## cubic AlRh2Li (Fm-3m)
GAM results
mean atomic volume: 13.1 A^3/atom

## B-tantalum(V) oxide, P = 9 GPa
HSE06 hybrid DFT results
theoretical E_gap: 4.91 eV
experiment: Ta2O5 (phase not stated): band gap 4.0 eV (n-type)

## α-rhombohedral elemental boron, +2.4% biaxial strain in (0001), no Poisson relaxation
DFT (PBEsol) results
static relative permittivity: 9.6
experiment: unstrained B (β-rhombohedral, R-3m): static permittivity 11.55 (DC)

## tetragonal GaTlLi2Te4 (I-4), ε_[001] = +2%, uniaxial
PBEsol+D3 results
total energy per atom referenced to zero strain: 0.766 meV atom⁻¹
uniaxial stress (tension positive): 0.415 GPa

## tetragonal Al2ZrGe (I4/mmm)
r2SCAN meta-GGA results
formation enthalpy: -0.48 eV per atom

## tetragonal Pt3Rh (P4/mmm)
SCAN+rVV10 results
density of states within about 0.2 eV of the Fermi energy: 1.607 states/eV per atom
mean carrier speed at the Fermi energy: 3.771 10⁵ m/s
ΔE (vs. Pm-3m phase): 3.78 meV atom⁻¹

## cubic AlTi7N2 (Fm-3m)
HSE06 hybrid DFT results
theoretical E_gap: 0.00 eV

## Cu2ZnCl4 (P-42m)
r²SCAN+SOC results
m_h* (harmonic average over directions): 2.185 m₀

## ScInAl2N4 (P-4m2), at 7.5 GPa
DD-r²SCANH results
theoretical minimum direct band gap: 3.891 eV

## rhombohedral SiSbH (R3m)
r²SCAN+D3(BJ) results
mean atomic volume: 22.9 A^3/atom

## L12 PtFe3 (Pm-3m), +2.4% biaxial strain in (110), no Poisson relaxation
DFT-LDA results
theoretical E_gap: 0.00 eV

## rock salt zirconium(III) nitride, +3% biaxial strain in (111), no Poisson relaxation
r²SCAN+D3(BJ) results
ρ_0λ within the basal plane: 6.966 10⁻¹⁶ Ω m²
c-axis resistivity scaling figure of merit (ρ_0λ): 7.029 10⁻¹⁶ Ω m²
total energy per atom referenced to zero strain: 38.56 meV atom⁻¹
average in-plane stress (σ_xx + σ_yy)/2 (tensile > 0): 16.25 GPa

## tetragonal NiPt2Fe (P4/mmm), +0.5% isotropic strain within the (001) plane
r2SCAN meta-GGA results
net magnetization: 1.29 μ_B/atom

## orthorhombic Ge8SiC (Imm2), -3.6% isotropic strain within the (001) plane
PET-OMAD-S (machine-learned potential) results
total energy per atom referenced to zero strain: 23.53 meV atom⁻¹
average in-plane stress (σ_xx + σ_yy)/2 (tensile > 0): -5.485 GPa

## monoclinic Au3Pt (C2/m), +2.4% isotropic strain within the (001) plane
HISS+SOC results
mean atomic volume: 16.9 A^3/atom

## monoclinic TaBiBa2O6 (C2/m)
M05 results
theoretical E_gap: 4.49 eV
experiment: TaBiBa2O6 (R-3): band gap 3.2 eV (film, 40 nm, optical absorption)